Calculated properties

According to r2SCAN meta-GGA, Zr4Fe4Ge7 [I4/mmm] has a magnetization M of 0.00 μ_B/atom.
According to r2SCAN meta-GGA, PdNi [Pmma, orthorhombic] has a magnetization M of 0.62 μ_B/atom.
At the r2SCAN meta-GGA level, RuCoMg₂As₂ [Ibam, orthorhombic] shows a magnetization M of 0.00 μ_B/atom.
At the r2SCAN meta-GGA level, RaFe2S3 [Amm2] shows a magnetization M of 0.00 μ_B/atom.
According to r2SCAN meta-GGA, Sc₂As [P4/nmm, tetragonal] has a magnetization M of 0.11 μ_B/atom.
At the r2SCAN meta-GGA level, FeNi5Pd6 [P2/m] shows a magnetization M of 0.80 μ_B/atom.
According to r2SCAN+U+rVV10, FeLiBr₄ [I4̄, tetragonal] has a magnetization M of 0.00 μ_B/atom.
According to r2SCAN+rVV10, Cu2Br3F [C2/m] has a magnetization M of 0.00 μ_B/atom.
At the r2SCAN+rVV10 level, Ca4P [Pm-3m] shows a magnetization M of 0.21 μ_B/atom.
At the r2SCAN meta-GGA level, Hf₂NiLaN₄ [Cmcm, orthorhombic] shows a magnetization M of 0.12 μ_B/atom.
According to r2SCAN meta-GGA, Cr₃FrS₅ [C2/m, monoclinic] has a magnetization M of 0.33 μ_B/atom.
According to r2SCAN+U, MnMgO₂ [Pmmn, orthorhombic] has a magnetization M of 0.00 μ_B/atom.
At the r2SCAN+rVV10 level, La₃CSb [Cmcm, orthorhombic] shows a magnetization M of 0.00 μ_B/atom.
According to r2SCAN+U+rVV10, Fe₂CsGeI₈ [P1, triclinic] has a magnetization M of 0.00 μ_B/atom.
According to r2SCAN meta-GGA, LaMn4Ge6 [Cm] has a magnetization M of 0.64 μ_B/atom.
At the r2SCAN+rVV10 level, Y4CoAt5 [C2/m] shows a magnetization M of 0.00 μ_B/atom.
According to r2SCAN meta-GGA, MnCeSi₂ [Cmcm, orthorhombic] has a magnetization M of 0.00 μ_B/atom. Experiment gives it a net moment of 0.5 μB/atom (extrapolated to infinite field, at 4.2 K, by magnetic measurements, on a polycrystal).
According to r2SCAN+U, Fe₂Mg₃O₇ [Cmc2₁, orthorhombic] has a magnetization M of 0.00 μ_B/atom.
At the r2SCAN meta-GGA level, La8CoRh2Au [P2/m] shows a magnetization M of 0.00 μ_B/atom.
At the r2SCAN meta-GGA level, V6CrGe [Pm-3] shows a magnetization M of 0.01 μ_B/atom.
At the r2SCAN+U level, Ni₁₅Te₁₂O₃₄Cl₁₀ [P1̄, triclinic] shows a magnetization M of 0.03 μ_B/atom.
According to r2SCAN meta-GGA, AlZnZrSc [P4mm, tetragonal] has a magnetization M of 0.02 μ_B/atom.
At the r2SCAN+U level, UCaTlBr₆ [P3̄1c, trigonal] shows a magnetization M of 0.33 μ_B/atom.
At the r2SCAN+U level, VCu₄Cl₆F [Cm, monoclinic] shows a magnetization M of 0.00 μ_B/atom.
At the r2SCAN+U level, Pu₂BaCl₈ [Cm, monoclinic] shows a magnetization M of 0.91 μ_B/atom.
According to r2SCAN meta-GGA, IrRh₁₄Mn [P4/mmm, tetragonal] has a magnetization M of 0.00 μ_B/atom.
At the r2SCAN meta-GGA level, Pt₂MnTa [P4/mmm, tetragonal] shows a magnetization M of 0.50 μ_B/atom.
According to r2SCAN meta-GGA, KCu₄P₃O₁₂ [P1̄, triclinic] has a magnetization M of 0.00 μ_B/atom.
At the r2SCAN+U level, WZrCa₂O₆ [P2₁/c, monoclinic] shows a magnetization M of 0.00 μ_B/atom.
According to r2SCAN meta-GGA, Ag₂ScY₂ [P4/mbm, tetragonal] has a magnetization M of 0.36 μ_B/atom.
According to r2SCAN+U, Co₂SeO₃F₂ [Pnma, orthorhombic] has a magnetization M of 0.00 μ_B/atom.
At the r2SCAN meta-GGA level, Pd₆CrMg [P4/mmm, tetragonal] shows a magnetization M of 0.00 μ_B/atom.